Simulation summary

cubic copper(I) nitride, +2.4% biaxial strain in the (110) plane, other dimensions held | PBEsol+U (remark: without LO-TO splitting) | highest-frequency Γ mode without LO–TO splitting 644 cm⁻¹; vs experimental value: Cu3N (cubic anti-ReO3, Pm-3m): highest zone-centre phonon = 629.1 cm⁻¹ (film, FTIR reflectivity and transmissivity)
Al2LaSb (#123), on the lattice of LaSn2Sb | vdW-DF-C09 | electronic DOS in a window of about ±0.2 eV centered on the Fermi energy 0.607 states/eV per atom | average Fermi velocity 6.660 10⁵ m/s
YScInN3 (P3m1), -2.25% biaxial strain in the (10-10) plane | DFT-HSE06 | calculated smallest direct gap 3.059 eV
ZnBaOSe (#63) | EV93 | average electron effective mass 0.25 mₑ